compound	space group	method	calculated minimum direct energy gap [eV]	measured
GeP	C2/m	PBE+D3(BJ)	0.367	band gap 0.9 eV